{"formula": "Ca3BSbO3", "sg": "P63/mmc", "case": "Al substituting for B, 1 in 6", "xc": "DFT-HSE06", "computed largest Eg near the Fermi energy [eV]": 2.774, "computed E_LUMO − E_HOMO [eV]": 2.774}
{"formula": "SrLaAgSe3", "sg": "C2/m", "xc": "DFT-PBEsol", "computed largest Eg near the Fermi energy [eV]": 0.813, "computed E_LUMO − E_HOMO [eV]": 0.813}
{"formula": "orthorhombic O5V2", "sg": "Pmmn, No. 59", "case": "As atom occupying a vanadium lattice site (As_V), 12.5% As-doped", "xc": "DFT-HSE06", "remark": "doubtful: it relaxed to a cell whose proportions differ from the given one's by over 8%", "computed largest Eg near the Fermi energy [eV]": 2.896, "computed E_LUMO − E_HOMO [eV]": 2.896, "expt.": "undoped O5V2 (Pmmn): band gap = 2.3 eV"}
{"formula": "W2SSe2Te", "sg": "P3m1", "case": "neutral Se-on-W antisite (next to 3 S and 3 Se), 24-atom cell", "xc": "mBEEF", "computed largest Eg near the Fermi energy [eV]": 0.416}
{"formula": "BaLaMnNbO6", "sg": "P1, No. 1", "case": "neutral O vacancy (VO) (site 1 of 6), 30-atom host supercell", "xc": "DFT-HSE06", "remark": "not the ground state", "computed largest Eg near the Fermi energy [eV]": 1.348, "computed E_LUMO − E_HOMO [eV]": 1.348, "total magnetization of the cell [μ_B]": 13, "max. atomic spin moment ms [μ_B]": 4.367}
{"formula": "AsBaO5Sc", "sg": "C2/c, No. 15", "case": "neutral Ba vacancy (VBa), 32-atom host supercell", "xc": "HSEsol", "computed largest Eg near the Fermi energy [eV]": 3.061, "computed E_LUMO − E_HOMO [eV]": 2.314, "total magnetization of the cell [μ_B]": 2, "max. atomic spin moment ms [μ_B]": 0.813}
{"formula": "epsilon-In2S3", "case": "Sb atom occupying a S lattice site (SbS), 1 out of 24", "xc": "HISS", "computed largest Eg near the Fermi energy [eV]": 1.118, "computed E_LUMO − E_HOMO [eV]": 1.118, "total magnetization of the cell [μ_B]": 1, "max. atomic spin moment ms [μ_B]": 0.346, "expt.": "undoped In2S3 (beta, tetragonal, I41/amd): band gap = 2.0 eV (single crystal, optical absorption)"}
{"formula": "cubic perovskite Cl3MnRb", "xc": "DD-PBE0", "computed largest Eg near the Fermi energy [eV]": 6.140, "computed E_LUMO − E_HOMO [eV]": 6.140, "max. atomic spin moment ms [μ_B]": 4.498, "expt.": "Cl3MnRb (phase not stated): ordered moment = 4.2 μB (for Mn, 4.2 K, from (102) magnetic line, neutron diffraction)"}
{"formula": "RaB2PbO6", "sg": "R-3", "case": "neutral H interstitial, 40-atom cell", "xc": "B3LYP", "computed largest Eg near the Fermi energy [eV]": 3.593, "computed E_LUMO − E_HOMO [eV]": 3.593, "total magnetization of the cell [μ_B]": 1, "max. atomic spin moment ms [μ_B]": 0.715}
{"formula": "P4N6O", "sg": "Pnnm", "case": "As substituting for P (next to 4 N), 1 in 16", "xc": "MS1", "computed largest Eg near the Fermi energy [eV]": 4.736, "computed E_LUMO − E_HOMO [eV]": 4.736}
{"formula": "Hf3S9SeZr2", "sg": "P3m1, No. 156", "xc": "HSE06+D3(BJ)", "computed largest Eg near the Fermi energy [eV]": 1.209, "computed E_LUMO − E_HOMO [eV]": 1.209}
{"formula": "BiCl6MgRb", "sg": "P312, No. 149", "case": "neutral H interstitial (H_i), 27-atom host supercell", "xc": "DFT-HSE06", "computed largest Eg near the Fermi energy [eV]": 2.473, "computed E_LUMO − E_HOMO [eV]": 1.898, "total magnetization of the cell [μ_B]": 1, "max. atomic spin moment ms [μ_B]": 0.457}
{"formula": "Ga3Al2As3Sb2", "sg": "C2", "xc": "DFT-PBEsol", "computed largest Eg near the Fermi energy [eV]": 0.299, "computed E_LUMO − E_HOMO [eV]": 0.299}
{"formula": "Al7AsP3Sb3", "sg": "R3m, No. 160", "case": "Si atom occupying a P lattice site (SiP) (site 2 of 3), 1 out of 9", "xc": "DFT-r2SCAN", "computed largest Eg near the Fermi energy [eV]": 0.768, "computed E_LUMO − E_HOMO [eV]": 0.000}
{"formula": "Ba2Cu5LaS6", "sg": "C2/m, No. 12", "xc": "vdW-DF-cx", "computed largest Eg near the Fermi energy [eV]": 0.852, "computed E_LUMO − E_HOMO [eV]": 0.852}
{"formula": "zinc-blende GaSb", "case": "Sc atom occupying a Ga lattice site (ScGa), 1 out of 16", "xc": "DD-r²SCANH", "computed largest Eg near the Fermi energy [eV]": 0.877, "computed E_LUMO − E_HOMO [eV]": 0.877, "expt.": "undoped GaSb (cubic, F-43m): band gap = 0.72 eV (300 K)"}